Calculated properties

r2SCAN+rVV10 run on spinel ZnGa2O4(100) finished: ionization energy = 6.35 eV
HSE06 with spin-orbit coupling run on LiNbO2 [P63/mmc] finished: excess of the least direct gap over the band gap by HSE06 with spin-orbit coupling = 0.00 eV, narrowing of HSE06's band gap by spin-orbit coupling = 0.06 eV
DFT-HSE06 run on K2Ag2GeSe4 [Fddd] finished: calculated band gap = 2.02 eV; vs experiment: K2Ag2GeSe4 (orthorhombic): band gap 2.0 eV
RPBE run on Ca4Mg3(001) [I4/mmm], slab: large finished: adsorption energy of H by RPBE = -0.31 eV, adsorption energy of S by RPBE = -3.38 eV, adsorption energy of H less that of S by RPBE = 3.07 eV
evGW0 from r2SCAN run on K2(NO2)(NO3) [P1] finished: least direct gap by evGW0 = 7.76 eV
a hydrogen-like model (on r2SCAN+rVV10's band mass) run on CuCd2GaSe4 [I-42m], Na interstitial defect (Na_i) (remark: a hydrogen-like estimate) finished: defect's donor level, below the conduction-band bottom = 0.01 eV, defect's deepest level, from the nearer band edge = 0.01 eV
HSE06+D3 run on ottemannite Sn2S3 finished: calculated band gap = 1.05 eV; vs experiment: band gap 1.15 eV (powder, optical measurement)
DFT-r2SCAN run on Pr2GeS [R-3m] finished: volume = 27.1 Å³/atom
DFT-r2SCAN run on K2CuP4O12 [Cc] (remark: the magnetic order is undecided) finished: net magnetic moment = 0.05 μB/atom
DD-RSH-CAM with spin-orbit coupling run on α-Ga4GeO8 [C2/m] finished: calculated band gap = 5.90 eV
DFT-r2SCAN run on K2AgP [Cmcm] finished: net magnetic moment = 0.00 μB/atom
DFT-r2SCAN run on Mg3Ta2O8 [C2/c] finished: density = 5.84 g/cm³, energy above competing phases = 57 meV/atom, cohesive energy = 6.42 eV/atom
DFT-r2SCAN run on Ti2NbC3 [Pnma] finished: net magnetic moment = 0.00 μB/atom
G₀W₀@r2SCAN (with r2SCAN's spin-orbit coupling added) run on Sn6SiO8 [F-43m] finished: calculated excess of the least direct gap over the band gap by G0W0 with spin-orbit coupling = 0.31 eV
the study of a defect (r2SCAN, against HSE06's band edges) run on Bi3NbO7 [C2221], Pb substituting for Bi (Pb_Bi) finished: defect's formation energy in mid-gap, under the growth that favours it = -0.08 eV
DFT-r2SCAN run on YAu4Si2(010) [Cmmm] finished: work function = 4.32 eV
DFT-r2SCAN run on CrB-type NbB(111) (remark: on (111), with the saddle 0.31 eV below the gas) finished: barrier to splitting gaseous NH3 in r2SCAN = 0.00 eV
r2SCAN+rVV10 run on Pb3SnTe4 [R-3m] finished: density = 7.69 g/cm³, energy above competing phases = 3 meV/atom, cohesive energy = 3.26 eV/atom
r2SCAN+U run on alpha-quartz-type FePO4 [P3121] finished: calculated least direct gap = 3.00 eV
DFT-r2SCAN run on TlNO3-III [Pnma] finished: formation energy = -0.59 eV/atom; vs experiment: formation enthalpy -242 kJ/mol (orthorhombic, 298 K)
r2SCAN+rVV10 run on Cd5TeSe4(152) [Imm2] finished: surface energy = 0.45 J/m2
r2SCAN, against HSE06's band edges run on LaP7 [P21/c], Si substituting for P (Si_P) finished: defect's donor level, below the conduction-band bottom = 0.69 eV, defect's deepest level, from the nearer band edge = 0.69 eV, defect's acceptor level, above the valence-band top = 0.75 eV, defect's classical barrier to capture = 0.28 eV, peak energy of the acceptor's emission = 0.52 eV
DFT-r2SCAN run on TmNb2B6 [P6/mmm] finished: formation energy = -0.83 eV/atom
DFT-r2SCAN run on cubic CrN, He interstitial defect (He_i) finished: binding energy of one added He atom = -5.27 eV, volume that one added He atom takes up = 6.7 Å³, change of the cell's net moment with one He atom added = 0.00 μB
DFT-HSE06 run on Ba3Mo2O7 [I4/mmm] finished: calculated least direct gap = 1.47 eV, calculated band gap with spin-orbit coupling = 1.41 eV, density = 6.72 g/cm³, energy above competing phases = -17 meV/atom
DFT-HSE06 run on BaSrLa4O8 [Pmc21] finished: calculated band gap = 4.65 eV
DFT-r2SCAN run on YMn2Si2 [I4/mmm] finished: formation energy = -0.63 eV/atom
RPBE run on TiTa2B2(201) [P4/mbm] finished: adsorption energy of C by RPBE = 0.93 eV
MS2 run on CsCl-type RhZn finished: net magnetic moment = 0.00 μB/atom
DFT-r2SCAN run on Ba5Ag2Au2(110) [Cmce] finished: work function = 2.28 eV
DFT-r2SCAN run on Ba2V5O9 [P4/mmm], spin-unpolarized finished: formation energy = -2.70 eV/atom
DFT-r2SCAN run on Sr2HgS3 [Fdd2], (031) surface finished: surface energy = 0.38 J/m2